cubic sodium tetraselenoantimonate by DFT-PBEsol (remark: without LO-TO splitting) -> top optical phonon 248 cm⁻¹
scandium yttrium nitride (Sc3YN) (space group Pm-3m, no. 221) by DFT-PBEsol (remark: without LO-TO splitting) -> top optical phonon 300 cm⁻¹
cubic caesium silver antimony chloride by DFT-PBEsol (remark: without LO-TO splitting) -> top optical phonon 269 cm⁻¹ [lab value: highest zone-centre phonon 288 cm⁻¹ (powder, Raman)]
InBN2 (space group P-4m2), -3% biaxial strain in the (001) plane by DFT-PBEsol (remark: without LO-TO splitting) -> top optical phonon 918 cm⁻¹
hexagonal close-packed titanium by DFT-PBEsol (remark: without LO-TO splitting) -> top optical phonon 193 cm⁻¹
zinc telluride (ZnTe), at a pressure of 0.5 GPa by DFT-PBEsol (remark: without LO-TO splitting) -> top optical phonon 185 cm⁻¹ [lab value: ZnTe (zinc blende, F-43m) at ambient pressure: highest zone-centre phonon 177 cm⁻¹ (single crystal, 300 K, off-resonance Raman)]
magnesium silver antimonide (MgAgSb) (space group F-43m, no. 216), at a pressure of 3 GPa by DFT-PBEsol (remark: without LO-TO splitting) -> top optical phonon 198 cm⁻¹
hafnium titanium nitride (HfTi2N3) (space group I4/mmm, no. 139) by DFT-PBEsol (remark: without LO-TO splitting) -> top optical phonon 622 cm⁻¹
NiCuAl3 intermetallic (space group P3m1, no. 156) by DFT-r2SCAN (remark: without LO-TO splitting) -> top optical phonon 391 cm⁻¹
yttrium indium nitride (Y2InN3) (space group P-3m1, no. 164) by DFT-PBE (remark: without LO-TO splitting) -> top optical phonon 548 cm⁻¹
CuAu-ordered InGaP2 (space group P-4m2) by PET-OMAD-S (machine-learned potential) (remark: without LO-TO splitting) -> top optical phonon 330 cm⁻¹ [lab value: InGaP2 (alloy, F-43m): highest zone-centre phonon 372 cm⁻¹ (infrared transmission)]
ordered Mo0.5W0.5Al3 (space group P4/mmm, no. 123) by DFT-r2SCAN (remark: without LO-TO splitting) -> top optical phonon 392 cm⁻¹
Ag3Sn intermetallic (space group Pm-3m, no. 221) by DFT-PBEsol (remark: without LO-TO splitting) -> top optical phonon 150 cm⁻¹
CGeLi2 (space group P6_3/mmc, no. 194) by AM05 (remark: without LO-TO splitting) -> top optical phonon 601 cm⁻¹
As2B2GaSb (space group I-4m2, no. 119) by PET-OMat-S (machine-learned potential) (remark: without LO-TO splitting) -> top optical phonon 592 cm⁻¹
TlSbTe2 (space group R-3m) by PET-OMAD-S (machine-learned potential) (remark: without LO-TO splitting) -> top optical phonon 136 cm⁻¹
ordered InP0.75As0.25 (space group R3m, no. 160) by PET-OMAD-S (machine-learned potential) (remark: without LO-TO splitting) -> top optical phonon 324 cm⁻¹
trimagnesium diantimonide (Mg3Sb2) (space group P-3m1, no. 164), at a pressure of 1 GPa by PET-OMAD-S (machine-learned potential) (remark: without LO-TO splitting) -> top optical phonon 247 cm⁻¹
NaCl-type potassium hydride by DFT-PBE (remark: without LO-TO splitting) -> top optical phonon 438 cm⁻¹
L12 LaPd3 (space group Pm-3m, no. 221) by DFT-PBEsol (remark: without LO-TO splitting) -> top optical phonon 160 cm⁻¹
LaAgPb2 intermetallic (space group P4/nmm, no. 129) by optB88-vdW (remark: without LO-TO splitting) -> top optical phonon 120 cm⁻¹
Ge2C (space group I41/amd) by PET-OMAD-S (machine-learned potential) (remark: without LO-TO splitting) -> top optical phonon 596 cm⁻¹
ordered AlAs0.5Sb0.5 (space group P-4m2, no. 115) by PET-OMat-S (machine-learned potential) (remark: without LO-TO splitting) -> top optical phonon 349 cm⁻¹
α-Sn (space group Fd-3m), +2% uniaxial strain along [111] by DFT-PBEsol (remark: without LO-TO splitting) -> top optical phonon 181 cm⁻¹ [lab value: Sn (diamond cubic (alpha-Sn), Fd-3m): highest zone-centre phonon 198 cm⁻¹ (film, 300 K, Raman spectroscopy)]